Calculated properties

Calculations on Al2 As3 Ga3 N2 in I-4m2, No. 119 with r2SCAN (remark: without LO-TO splitting) yield a highest-frequency Γ mode without LO–TO splitting of 529 cm⁻¹.
Calculations on BaZn3Al intermetallic in I4mm, No. 107 with LDA yield a N(E) within ~0.2 eV of EF of 0.644 states/eV per atom.
With AFQMC, we obtain for F1 H2 Na3 in I4/mmm, No. 139 a cohesive energy of the solid of 2.685 eV/atom.
Calculations on RuAl2 in Fddd (+0.5% biaxial strain in the (100) plane) with r²SCAN+SOC yield a strain energy per atom of 0.877 meV per atom and an avg. in-plane stress (+ = tension) of 2.024 GPa.
When K1 N1 O2 (Cm) is measured, the volume is 18.41 Å³/atom (diffraction). With HSEsol, we obtain for K1 N1 O2 in Amm2, No. 38 a volume per atom of 15.6 Å³/atom.
Calculations on Ag2 Ge1 S1 Te2 in Cmc2_1, No. 36 with HSE06 yield a computed Eg (direct) of 0.952 eV.
With HSE06, we obtain for CoIn2 intermetallic in I4/mcm, No. 140 (remark: doubtful) a N(E) within ~0.2 eV of EF of 0.439 states/eV per atom, a shear modulus (VRH average) of 47.94 GPa, a Hill-averaged Young's modulus of 124.5 GPa, a stiffness matrix element C11 of 164.4 GPa, a stiffness matrix element C12 of 67.73 GPa and a stiffness matrix element C13 of 56.74 GPa.
With PET-OMAD-S (machine-learned potential), we obtain for niobium germanide (Nb2Ge) in P-62m, No. 189 a heat of formation of -0.44 eV/atom.
Calculations on Ti6CdCu2 intermetallic in Fmmm, No. 69 with MACE-MPA-0 (machine-learned potential) yield a volume per atom of 16.3 Å³/atom.
As measured, unstrained BaSi2 (orthorhombic BaSi2 type, Pnma) has a band gap of 1.3 eV (300 K, indirect). Calculations on orthorhombic BaSi2 (-1.6% biaxial strain in the (010) plane) with GW (G0W0 from r²SCAN) yield a computed bandgap energy of 1.35 eV.
Calculations on Hg2 Pb1 S3 Te1 Zn1 in Pmm2, No. 25 with PET-MAD-S 1.6+D3(BJ) (machine-learned potential) yield a heat of formation of -0.44 eV/atom.
With BLYP, we obtain for Sr3Lu4O9 in R3 (remark: doubtful: it includes the strain energy of another functional's geometry) a heat of formation of -3.46 eV/atom.
With HSE06, we obtain for Cd1 Se1 Te1 Zn1 in I2_12_12_1, No. 24 (at 8 GPa) a computed bandgap energy of 1.88 eV.
Calculations on TaCuSn intermetallic in P6_3/mmc, No. 194 with LDA yield a N(E) within ~0.2 eV of EF of 0.838 states/eV per atom.
With LDA, we obtain for L12 Pt3Sn in Pm-3m, No. 221 a N(E) within ~0.2 eV of EF of 0.312 states/eV per atom and a mean magnitude of the group velocity on the Fermi surface of 3.043 10⁵ m/s.
With PBEsol+SOC, we obtain for Ge1 Pb1 Se1 Te1 in R3m, No. 160 a volume per atom of 27.3 Å³/atom.